First-principles data

- CaC2-type lanthanum dicarbide, +1% uniaxial strain along [110]: MACE-MPA-0 (machine-learned potential) average volume per atom 17.3 Å3/atom; vs observed: unstrained LaC2 (I4/mmm): volume 16.95 Å³/atom (diffraction)
- NbAl [I4₁/amd]: PET-OMAD-S (machine-learned potential) bulk modulus K 134 GPa
- ScAlGaN3 [P3m1]: PET-OMat-S+D3(BJ) (machine-learned potential) elastic tensor component C44 119.6 GPa, Poisson's ratio (Voigt–Reuss–Hill average) 0.248, longitudinal wave velocity of the polycrystalline aggregate 8.896 km/s, polycrystalline transverse sound velocity 5.149 km/s, θ_D from elastic constants 798.7 K
- Ti₂CS [P6₃/mmc], -2% biaxial strain in the (0001) plane: PW91 average volume per atom 12.2 Å3/atom; vs observed: unstrained Ti2CS (P63/mmc): volume 12.49 Å³/atom (diffraction)
- YAlN2 [P3m1]: DFT (PBEsol) electron effective mass m* 0.25 m₀
- LiCoSe₂ [R3̄m]: PET-OMAD-S (machine-learned potential) (remark: without LO-TO splitting) highest optical phonon frequency at Γ 269 cm^-1
- delafossite copper indium oxide [R3̄m]: DFT (PBEsol) modulus of rigidity (Hill average) 36.67 GPa, E_Hill 100.8 GPa, elastic tensor component C11 177.7 GPa, elastic tensor component C12 77.67 GPa, elastic tensor component C13 109.0 GPa, elastic tensor component C33 337.1 GPa
- chalcopyrite CuAlS2 [I-42d], on the lattice of CuGaS2: DFT (PBEsol) avg. NN distance r_NN 2.277 Å, average distance from the Al site to its 4 nearest neighbors 2.273 Å
- wurtzite zinc telluride: DFT (PBEsol) average volume per atom 28.0 Å3/atom; vs observed: volume 27.59 Å³/atom (diffraction)
- B2 VRu [Pm-3m]: DFT (PBEsol) average volume per atom 13.1 Å3/atom; vs observed: volume 13.37 Å³/atom (diffraction)
- KCuTe [P4/nmm]: DFT (PBEsol) (remark: doubtful) total (electronic + ionic) dielectric constant 12.7
- ScTiN₂ [P4/mmm], 1 + 1 superlattice: DFT (PBEsol) ρ 4.960 g/cm³, avg. NN distance r_NN 2.158 Å, a-axis lattice constant 3.061 Å, cell parameter along the c axis 4.316 Å, average distance from Ti to its 6 nearest neighbors 2.163 Å, average distance from Sc to its 6 nearest neighbors 2.163 Å
- B2 WMo [Pm-3m]: DFT (PBEsol) (remark: without LO-TO splitting) highest optical phonon frequency at Γ 189 cm^-1
- CaCAs₂ [R3̄m]: DFT (PBEsol) (remark: doubtful) average high-frequency dielectric constant 11.28, mean long-wavelength refractive index 3.358
- BeZnS₂ [P3m1]: r2SCAN+rVV10 E_f -1.09 eV/atom
- L12 Zr₃Al: PBE+SOC DOS within ~0.2 eV of E_F 0.721 states/eV per atom, ⟨v_F⟩ 3.390 10⁵ m/s
- diamond (carbon), -1.6% biaxial strain in the (001) plane: r2SCAN meta-GGA electron effective mass m* 0.38 m₀; vs observed: unstrained C (diamond, Fd-3m): electron mass 0.386 m_e (single crystal, conductivity, time-resolved cyclotron resonance)
- In₃P₂As [P3m1]: DFT (PBEsol) modulus of rigidity (Hill average) 30.36 GPa, E_Hill 78.46 GPa, elastic tensor component C11 110.1 GPa, elastic tensor component C12 42.73 GPa, elastic tensor component C13 35.69 GPa, elastic tensor component C33 117.3 GPa
- tantalum nitride [P6₃/mmc]: DFT (PBEsol) ρ_0 × λ (∥ c) 16.50 10⁻¹⁶ Ω m², E − E(WC-type) 210.2 meV per atom
- Mo₂RuCu [P4mm]: DFT (PBE) (remark: doubtful: it includes the strain energy of another functional's geometry) E_f 0.22 eV/atom
- LaPb₃ [Pm3̄m]: DFT (PBE) (remark: doubtful) ⟨v_F⟩ 5.052 10⁵ m/s
- half-Heusler titanium cobalt antimonide, -1.2% biaxial strain in the (001) plane: DFT (PBEsol) lowest zone-center optical phonon frequency (negative if imaginary) 233.2 cm^-1, isotropic average of the lattice thermal conductivity tensor at room temperature 26.59 W/m·K, phonon thermal conductivity κ_ph in the plane normal to c at room temperature 27.07 W/m·K, phonon thermal conductivity along the c-axis at room temperature 25.65 W/m·K, κ_l,avg (300 K, no isotope scattering) 27.25 W/m·K; vs observed: unstrained TiCoSb (F-43m): thermal conductivity 19 W/(m K) (polycrystal, 295 K); unstrained TiCoSb (half-Heusler, F-43m): thermal conductivity 24 W/(m K) (298 K)
- MoRu2Al [Fm-3m]: DFT (PBEsol) DOS within ~0.2 eV of E_F 0.906 states/eV per atom, ⟨v_F⟩ 2.546 10⁵ m/s, modulus of rigidity (Hill average) 96.18 GPa, E_Hill 257.4 GPa, elastic tensor component C11 358.5 GPa, elastic tensor component C12 218.2 GPa
- Ca₂PBr [R3̄m]: DFT (PBEsol) calculated electronic band gap 1.42 eV